Q: What does r²SCAN give for Gd3B2N4 (space group Immm, orthorhombic) (remark: the magnetic order is undecided)?
A: The maximum on-site magnetic moment is 6.96 μB, the magnetization is 0.00 T, the abs(P(E_F)) is 0.0 % and the magnetic energy difference ΔE = E_other − E_FM (lowest-energy other order) is -9 meV per magnetic atom.

Task: estimate the r²SCAN result for Ir3RuSr2 (space group R-3m, rhombohedral).
Answer: maximum on-site magnetic moment 1.29 μB, magnetization 0.21 T, abs(P(E_F)) 31 % and magnetic energy difference ΔE = E_other − E_FM (lowest-energy other order) 33 meV per magnetic atom

Q: What does r²SCAN give for Ba3Sr (space group P63/mmc)?
A: The maximum on-site magnetic moment is 0.01 μB and the magnetization is 0.00 T.

Task: estimate the r²SCAN result for Li2MnInO4 (space group P4/mmm).
Answer: maximum on-site magnetic moment 3.28 μB, magnetization 0.00 T, abs(P(E_F)) 0.0 % and magnetic energy difference ΔE = E_other − E_FM (lowest-energy other order) -27 meV per magnetic atom

Task: estimate the r²SCAN result for LiMgPdSn-type CoFeMnSi.
Answer: maximum on-site magnetic moment 2.82 μB, magnetization 1.08 T, abs(P(E_F)) 98 % and magnetic energy difference ΔE = E_other − E_FM (lowest-energy other order) 59 meV per magnetic atom
When CoFeMnSi (F-43m) is measured, the ordered moment is 2.22 μB (polycrystal, for Mn, 295 K, XMCD sum rules) and the saturation moment per atom is 1.025 μB (5 K, SQUID magnetometry).

Q: What does r2SCAN+rVV10 give for Mn3SeS2 (space group P63/mmc, hexagonal)?
A: The maximum on-site magnetic moment is 4.30 μB, the magnetization is 0.00 T and the magnetic energy difference ΔE = E_other − E_FM (lowest-energy other order) is -144 meV per magnetic atom.

Task: estimate the r2SCAN+U result for CrLi3O3F (space group Pm-3m, cubic) (remark: the magnetic order is undecided).
Answer: maximum on-site magnetic moment 1.84 μB, magnetization 0.00 T, abs(P(E_F)) 0.0 % and magnetic energy difference ΔE = E_other − E_FM (lowest-energy other order) -4 meV per magnetic atom

Q: What does r²SCAN give for Ru2TaZr (space group Fm-3m, cubic) (remark: the magnetic order is undecided)?
A: The maximum on-site magnetic moment is 0.22 μB, the magnetization is 0.06 T, the abs(P(E_F)) is 46 % and the magnetic energy difference ΔE = E_other − E_FM (lowest-energy other order) is 1 meV per magnetic atom.

Q: What does r2SCAN+rVV10 give for MnK6Se4 (space group P63mc, hexagonal)?
A: The maximum on-site magnetic moment is 4.29 μB, the magnetization is 0.00 T and the magnetic energy difference ΔE = E_other − E_FM (lowest-energy other order) is -2 meV per magnetic atom.

Q: What does r²SCAN give for NiLaNH (space group P42/mmc, tetragonal)?
A: The maximum on-site magnetic moment is 0.43 μB, the magnetization is 0.00 T, the abs(P(E_F)) is 0.0 % and the magnetic energy difference ΔE = E_other − E_FM (lowest-energy other order) is -11 meV per magnetic atom.

Task: estimate the r²SCAN result for PdRhBa (space group Imma, orthorhombic) (remark: the magnetic order is undecided).
Answer: maximum on-site magnetic moment 0.35 μB, magnetization 0.07 T, abs(P(E_F)) 10 % and magnetic energy difference ΔE = E_other − E_FM (lowest-energy other order) 3 meV per magnetic atom

Q: What does r²SCAN give for C15 LaRu2 (space group Fd-3m) (remark: the magnetic order is undecided)?
A: The maximum on-site magnetic moment is 0.21 μB, the magnetization is 0.07 T, the abs(P(E_F)) is 48 % and the magnetic energy difference ΔE = E_other − E_FM (lowest-energy other order) is 3 meV per magnetic atom.

Q: What does r²SCAN give for Y2LaSi (space group P-3m1, trigonal) (remark: the magnetic order is undecided)?
A: The maximum on-site magnetic moment is 0.18 μB, the magnetization is 0.03 T, the abs(P(E_F)) is 9 % and the magnetic energy difference ΔE = E_other − E_FM (lowest-energy other order) is 2.8 meV per magnetic atom.

Q: What does r2SCAN+U give for spinel cobalt(II) chromite?
A: The maximum on-site magnetic moment is 2.48 μB, the magnetization is 0.48 T and the magnetic energy difference ΔE = E_other − E_FM (lowest-energy other order) is -50 meV per magnetic atom.
When it is measured, the saturation moment per atom is 0.0257 μB (spinel, 4 K).

Task: estimate the r²SCAN result for PtMnAs4 (space group P2/m, monoclinic).
Answer: maximum on-site magnetic moment 3.20 μB, magnetization 0.00 T, abs(P(E_F)) 0.0 % and magnetic energy difference ΔE = E_other − E_FM (lowest-energy other order) -57.3 meV per magnetic atom

Q: What does r2SCAN+rVV10 give for CrAuSeS (space group R3m, rhombohedral)?
A: The maximum on-site magnetic moment is 2.76 μB, the magnetization is 0.00 T and the magnetic energy difference ΔE = E_other − E_FM (lowest-energy other order) is -4 meV per magnetic atom.